{"compound": "MgZnO2", "space_group": "I41/amd", "system": "-2.4% uniaxial strain along [001], other dimensions held", "method": "r²SCAN", "theoretical E_g^dir [eV]": 4.152, "lab value": "MgZnO2 (alloy, P63mc): band gap 4.5 eV (film)"}
{"compound": "Ba3S2Se", "space_group": "P-3m1, No. 164", "method": "B3LYP", "theoretical E_g^dir [eV]": 3.612}